Formula, Symmetry, Case, Theory, Calculated bandgap energy [eV], experiment
monoclinic Rb2TlInBr4, P2/m, on the lattice of K2TlInBr4, DFT (r2SCAN), 3.0, -
cubic Li3Tl, Fm-3m, at 4.5 GPa, DFT (PBEsol), 0.0, -
GaAl2N3, P63mc, at 12 GPa, M06-SX, 5.5, "GaAl2N3 (alloy, P63mc): band gap 4.87 eV (film, optical transmittance and reflectance)"
WZ InP, -, -0.75% uniaxial strain along [1-100], r²SCAN0, 2.4, "InP (P63mc): band gap 1.42 eV (nanostructure, 300 K, photoluminescence)"
monoclinic AgInS2, C2/m, -, hybrid DFT (HSE06), 1.9, "AgInS2 (chalcopyrite, I-42d): band gap 1.9 eV (direct, at unspecified low temperature, electroreflectance)"
rhombohedral CdAl2S4, R-3m, on the lattice of MgAl2S4, vdW-DF3-opt2, 1.4, "unstrained CdAl2S4 (tetragonal, I-4): band gap 4.2 eV (approximate)"
monoclinic PbSnZn2Te4, C2/m, -, OFR2, 0.0, -
rhombohedral HfGe2Si3N8, R-3m, -, DFT (LDA), 0.9, -
trigonal Hf2NbSe2Te4, P3m1, +1% uniaxial strain along [11-20], HSE06+D3(BJ), 0.0, -
monoclinic ordered Ta0.5Nb0.5OI3, Cm, -, DD-PBE0, 1.6, -
AgAlS2, R-3m, "+2% biaxial strain in the (0001) plane, other dimensions held", hybrid DFT (HSE06), 2.7, "unstrained AgAlS2 (chalcopyrite, I-42d): band gap 3.13 eV"
orthorhombic Sc2SeS2, Fdd2, -, DFT (LDA), 0.6, -
HfZrN2O, I4mm, at 3 GPa, r²SCAN0, 3.9, -
vacancy-ordered double perovskite Cs2PtCl6, -, -, DFT (PBEsol), 1.9, optical gap 2.16 eV (powder)
rhombohedral La2PdZnO6, R-3, -, hybrid DFT (HSE06), 3.2, -
tetragonal MoSi, P4/nmm, -, hybrid DFT (HSE06), 0.0, -
monoclinic ordered Sn0.25Si0.25Ge0.5, Pm, -, DFT (r2SCAN), 0.0, -
ScGaAlN3, Imm2, at 7.5 GPa, GW (G0W0 from r²SCAN), 3.1, -
rhombohedral Ga2Se2Te, R3m, -, hybrid DFT (HSE06), 0.0, -
rhombohedral Ca2PtAu3, R-3m, -, hybrid DFT (HSE06), 0.0, -
Pb3Hg2Se5, R3m, -, DFT (r2SCAN), 0.6, -
rhombohedral Sr2Zn3Ge, R-3m, -, HISS, 0.0, -
cubic Ba2ZnSeO6, Fm-3m, "+2.4% biaxial strain in the (001) plane, other dimensions held", DFT (PBEsol), 0.0, -
NaC2O2, C2/m, -, DD-PBE0, 5.2, -